Simulation summary

A sheet of trigonal zirconium(IV) sulfide (ZrS2) in P-3m1, No. 164 (1L nanosheet) was studied in DFT (PBEsol), where its computed direct gap E_g,dir equals 1.622 eV.
Experiment gives CdSe (Fm-3m) a bulk modulus of 74 GPa (6-coordinate, high-pressure phase). Within DFT (PBE), CdSe in Fm-3m is found to have a bulk modulus K of 61 GPa.
monoclinic InGaAl2O6 in Cm, No. 8 was studied in MACE-MPA-0 (machine-learned potential) (remark: doubtful: the cell and its end members may not have kept one structure), where its energy of mixing ΔE_mix (reference states: GaAlO3 and InAlO3, both in space group Cm) equals -27.03 meV per atom.
a (100)-oriented orthorhombic Li2Mg surface in Cmcm, No. 63 (film thickness 4.9 Å) was studied in BLYP, where its mean density of states in a window of roughly ±0.4 eV centred on E_F equals 0.517 states/eV per atom.
The (100) surface of RuPtO4 in Cmmm (12.9 Å film) was studied in DFT (PBE), where its work function Φ equals 6.32 eV.
a (010)-oriented monoclinic NbVO5 surface in Cm, No. 8 (film thickness 9.2 Å) was studied in r2SCAN+rVV10, where its electron affinity equals 4.95 eV.
hexagonal CsVBr3 in P63/mmc, No. 194 was studied in HSE06 hybrid DFT (remark: not the ground state), where its computed E_g equals 3.04 eV.
Within PBE+D3(BJ), a sheet of TaSnSe4 in P2/m (3 layers) is found to have an average nearest-neighbour interatomic distance of 2.613 Å, a distance between the outermost atomic planes of 15.04 Å and an average spacing between neighboring layers of 5.939 Å.
Within PBE+D3, the neutral arsenic vacancy in monoclinic Al4AsSb3 in Cm, No. 8 (32-atom cell, chemical potentials of the pure elements) (remark: doubtful: it includes the strain energy of another functional's geometry) is found to have an energy of formation of 3.73 eV.
When LaTaO4 (Cmc21) is measured, the volume is 13.61 Å³/atom (diffraction). monoclinic lanthanum tantalate (LaTaO4) in C2/m, No. 12 was studied in DFT (PBEsol), where its mean atomic volume equals 16.5 Å^3/atom.
Sulfur incorporated on the nitrogen sublattice (next to 6 Zr) in rhombohedral Hf2Zr2CN3 in R3m, No. 160 (1/12 substitution) was studied in optB88-vdW, where its mean density of states in a window of roughly ±0.4 eV centred on E_F equals 0.262 states/eV per atom.
As measured, SiO2 (amorphous, fused silica) has a band gap of 9.0 eV (298 K). seifertite (silicon dioxide) in Pbcn, No. 60 was studied in r2SCAN meta-GGA, where its computed E_g equals 6.75 eV.
Zinc incorporated on the platinum sublattice in rhombohedral PtAu4 in R-3m, No. 166 (1/7 substitution) was studied in rev-vdW-DF2 (remark: doubtful: it includes the strain energy of another functional's geometry), where its energy of substitution equals -0.82 eV.
When InP (F-43m) is measured, the volume is 25.41 Å³/atom (diffraction). zinc-blende indium(III) phosphide was studied in AM05, where its mean atomic volume equals 25.9 Å^3/atom.
a (11-20)-oriented PbSb2O6-type calcium metaantimonate surface (film thickness 7.9 Å) was studied in PBE+D3, where its ionization potential equals 7.13 eV.
a (11-20)-oriented trigonal Zn3SSeTe surface in P3m1, No. 156 (film thickness 4.1 Å) was studied in PBE0@PBE, where its ionization potential equals 6.85 eV.